Computed values

[HSE06@PBE] CdMgS2 (11-20) surface (space group P3m1), 8.2 Å thick layer: computed band gap = 3.50 eV
[GGA-PBEsol] Sn4Ge3 (0 0 1) surface (space group C2/m), 12.1 Å thick layer: computed band gap = 0.00 eV
[GGA-PBE] 4H-silicon carbide (10-10) surface, 10.7 Å layer with hydrogen surface passivation: computed band gap = 2.58 eV [lab value: bulk SiC (4H, P63mc): band gap = 3.26 eV (below 5 K)]
[GGA-PBE] HfZrGe2O8 (space group C222): computed band gap = 2.78 eV
[r²SCAN] Sc3In2N5 (1 1 0) surface (space group I4/mmm), 6.9 Å thick layer: computed band gap = 0.95 eV
[GLLB-SC] w-boron nitride (11-20) surface (space group P63mc), 7.6 Å thick layer: computed band gap = 6.85 eV [lab value: bulk BN (hexagonal, P63/mmc): band gap = 6.4 eV (approximate)]
[PBE0] zinc-blende aluminum arsenide (space group F-43m): computed band gap = 2.79 eV [lab value: band gap = 2.16 eV]
[GGA-PBEsol] Pd (palladium) (space group Fm-3m), (1 1 0) surface plane, 7.0 Å thick layer: computed band gap = 0.00 eV [lab value: bulk Pd (Fm-3m): band gap = 0 eV (a metal, no gap)]
[HSE] MgSnN2 (magnesium tin nitride) (space group R3m): computed band gap = 0.70 eV [lab value: MgSnN2 (alloy, Fm-3m): band gap = 2.3 eV]
[PBEsol+D3(BJ)] BiSbSe3 (1 0 0) surface (space group Pnma), 5.8 Å thick layer: computed band gap = 0.90 eV
[HSE] Y2O3 (yttria) (space group R-3c), (0001) surface plane, 7.6 Å thick layer: computed band gap = 3.76 eV [lab value: bulk Y2O3 (cubic bixbyite, Ia-3): optical gap = 5.71 eV (powder, diffuse reflectance)]
[HSE06@PBE] tetragonal strontium carbide (1 1 0) surface, 14.6 Å thick layer: computed band gap = 2.93 eV
[GGA-PBE] GeC2N4 (space group Pn-3m): computed band gap = 4.44 eV
[HSE06@PBE] InGaSeTe (space group P3m1), sheet, 1 layer: computed band gap = 2.38 eV
[HSE06@PBE] GaAl2PAs2 (11-20) surface (space group P3m1), 7.9 Å thick layer: computed band gap = 1.79 eV
[r²SCAN0] Sc4Al3GaO12 (space group R3): computed band gap = 7.50 eV
[HSE] hexagonal chromium disilicide (0001) surface, 12.6 Å thick layer (remark: doubtful): computed band gap = 0.56 eV [lab value: bulk CrSi2 (C40 hexagonal, P6222): band gap = 0.35 eV (indirect)]
[HSE06@PBE] diamond cubic silicon (1 1 0) surface (space group Fd-3m), 15.4 Å layer with hydrogen surface passivation: computed band gap = 1.48 eV [lab value: bulk Si (cubic, Fd-3m): band gap = 1.09 eV (300 K)]
[GLLB-SC] Ge3STe2 (space group Cm): computed band gap = 0.79 eV
[r²SCAN] Hf3Zr5C2N6 (space group Pm): computed band gap = 0.00 eV
[LDA] TiMo2Si6 (space group C222): computed band gap = 0.00 eV
[PBE+D3(BJ)] Bi2Te3 (space group R-3m), sheet, 3 layers: computed band gap = 0.46 eV [lab value: Bi2Te3 (rhombohedral tetradymite, R-3m): band gap = 0.14 eV (film, 10 layers, 300 K, ARPES)]
[HSE06@PBE] GeSi3 (11-20) surface (space group P3m1), 5.8 Å layer with hydrogen surface passivation: computed band gap = 2.84 eV
[GGA-PBEsol] hexagonal close-packed zinc (0001) surface, 4.9 Å thick layer: computed band gap = 0.00 eV [lab value: bulk Zn (P63/mmc): band gap = 0 eV (a metal, no gap)]
[HSE06@PBE] HgAl2Se4 (space group C2): computed band gap = 2.41 eV
[HSE] Al2NP (11-20) surface (space group R3m), 5.2 Å thick layer: computed band gap = 1.64 eV
[HSE06@PBE] wurtzite gallium nitride (space group P63mc): computed band gap = 2.93 eV [lab value: band gap = 3.42 eV (wurtzite, 300 K)]
[r²SCAN] YGaAlN3 (space group P21): computed band gap = 2.85 eV
[revPBE+D3(BJ)] NaBiS2 (space group R-3m), (11-20) surface, 4.1 Å film: computed band gap = 2.35 eV [lab value: NaBiS2 (alloy, Fm-3m): band gap = 1.4 eV (nanostructure, optical absorption)]
[MS2] In2AlN2P (space group Cm): computed band gap = 0.00 eV
[r²SCAN] BaPI (0 1 0) surface (space group Cc), 7.6 Å thick layer (remark: doubtful: the cells may differ in a second way, such as a distortion that only some of them made, so their differences needn't come from the stated change): computed band gap = 0.51 eV
[HSE06@PBE] rock-salt potassium chloride: computed band gap = 6.33 eV [lab value: band gap = 8.4 eV (rocksalt)]